Computed values

Q: What does PBE give for Cd$_{2}$Mg$_{2}$S$_{3}$Se (Cmmm)?
A: The mean atomic volume is 20.2 Å^3/atom.

Task: estimate the r2SCAN result for Zr$_{2}$HfSr$_{3}$O$_{9}$ (P4/mmm) (ε_[001] = -1%, uniaxial).
Answer: mean atomic volume 14.1 Å^3/atom

Q: What does PBE give for Ni$_{2}$PtCoSi$_{4}$ (Pm)?
A: The mean atomic volume is 12.9 Å^3/atom.

Task: estimate the PET-MAD-S 1.6 (machine-learned potential) result for BaCu (P63/mmc) (+3.6% biaxial strain in the (11-20) plane).
Answer: mean atomic volume 36.7 Å^3/atom

Task: estimate the WC result for β-SiC.
Answer: mean atomic volume 10.5 Å^3/atom
Experimentally, SiC (F-43m) has a volume of 10.35 Å³/atom (diffraction).

Q: What does GFN1-xTB (tight binding) give for w-BAs?
A: The mean atomic volume is 13.1 Å^3/atom.
When BAs (F-43m) is measured, the volume is 13.63 Å³/atom (diffraction).

Q: What does PET-OMAD-S+D3(BJ) (machine-learned potential) give for ordered W$_{0.5}$Mo$_{0.5}$Se$_{2}$ (P$\bar{3}$m1) (+1.5% biaxial strain parallel to (0001))?
A: The mean atomic volume is 19.2 Å^3/atom.

Task: estimate the EAM (force field) result for NiPtCoCu (Pmmm).
Answer: mean atomic volume 11.7 Å^3/atom

Task: estimate the LDA result for SnO (F-43m).
Answer: mean atomic volume 19.1 Å^3/atom
Experiment gives SnO (P4/nmm) a volume of 18.13 Å³/atom (296 K, diffraction).

Task: estimate the PBE result for MoWCa$_{2}$O$_{8}$ (C2).
Answer: mean atomic volume 14.3 Å^3/atom

Q: What does PBE give for Ti$_{3}$SrBa$_{2}$O$_{9}$ (Cmmm) (at a pressure of 20 GPa)?
A: The mean atomic volume is 11.7 Å^3/atom.

Q: What does PBEsol give for GeSiCSn (Pmn2$_{1}$)?
A: The mean atomic volume is 16.8 Å^3/atom.

Task: estimate the r2SCAN result for cubic HfPbO$_{3}$ (at a pressure of 16 GPa).
Answer: mean atomic volume 12.9 Å^3/atom
In the lab, HfPbO3 (Pbam) at ambient pressure shows a volume of 14.10 Å³/atom (100 K, diffraction).

Task: estimate the PET-OMAD-S (machine-learned potential) result for Al2InGaS6 (R3) (at 6 GPa).
Answer: mean atomic volume 17.4 Å^3/atom

Q: What does LDA give for ordered GaP$_{0.25}$As$_{0.75}$ (Pc)?
A: The mean atomic volume is 21.5 Å^3/atom.

Task: estimate the LDA result for CuAu-ordered In$_{0.5}$Ga$_{0.5}$P.
Answer: mean atomic volume 22.2 Å^3/atom

Q: What does r2SCAN give for ordered Zr$_{0.5}$Ti$_{0.5}$N (C2/m) (ordered C2/m structure)?
A: The mean atomic volume is 10.9 Å^3/atom.

Q: What does PBE give for MgAg2In (Fm-3m) (-4.5% uniaxial strain along [111])?
A: The mean atomic volume is 18.9 Å^3/atom.

Task: estimate the PBEsol result for HfTaMoSi6 (P2) (+2.4% biaxial strain in the (100) plane).
Answer: mean atomic volume 15.0 Å^3/atom

Q: What does PET-OMAD-S+D3(BJ) (machine-learned potential) give for ordered In$_{0.5}$Ga$_{0.5}$N (P$\bar{4}$m2)?
A: The mean atomic volume is 13.1 Å^3/atom.

Task: estimate the PET-OMat-S (machine-learned potential) result for WRuO4 (P-421m).
Answer: mean atomic volume 11.3 Å^3/atom

Task: estimate the rigid-ion Morse (force field) result for tetragonal TiBaO$_{3}$ (P4mm) (ε_[100] = -0.5%, uniaxial) (remark: doubtful).
Answer: mean atomic volume 12.8 Å^3/atom
In the lab, unstrained TiBaO3 (P4mm) shows a volume of 12.81 Å³/atom (298 K, diffraction).

Task: estimate the MACE-MPA-0 (machine-learned potential) result for ordered Hf$_{0.25}$Zr$_{0.75}$N (P$\bar{3}$m1) (at a pressure of 4 GPa).
Answer: mean atomic volume 11.9 Å^3/atom

Task: estimate the revPBE result for AlTa$_{3}$C (Pm$\bar{3}$m).
Answer: mean atomic volume 15.9 Å^3/atom

Task: estimate the PBEsol result for TiNbO4 (P-4m2).
Answer: mean atomic volume 10.1 Å^3/atom

Task: estimate the LDA result for Ag$_{2}$Cl (P$\bar{3}$m1).
Answer: mean atomic volume 17.5 Å^3/atom

Q: What does rigid-ion Morse (force field) give for TiSnBa$_{2}$O$_{6}$ (Amm2) (+0.5% biaxial strain parallel to (001)) (remark: doubtful)?
A: The mean atomic volume is 13.5 Å^3/atom.

Q: What does MACE-MPA-0 (machine-learned potential) give for Ti$_{2}$Mo$_{2}$CN (Pm)?
A: The mean atomic volume is 12.3 Å^3/atom.

Q: What does r2SCAN give for InSc$_{4}$BP$_{6}$ (P3m1)?
A: The mean atomic volume is 22.5 Å^3/atom.

Q: What does PBEsol give for Ir$_{4}$ScSr (F$\bar{4}$3m) (+1.5% biaxial strain parallel to (001))?
A: The mean atomic volume is 17.7 Å^3/atom.

Task: estimate the PBEsol result for GaScGeSiO$_{7}$ (P1) (-2% biaxial strain parallel to (001)).
Answer: mean atomic volume 11.0 Å^3/atom

Q: What does MACE-MPA-0 (machine-learned potential) give for InAlAsSb (P-4m2)?
A: The mean atomic volume is 29.4 Å^3/atom.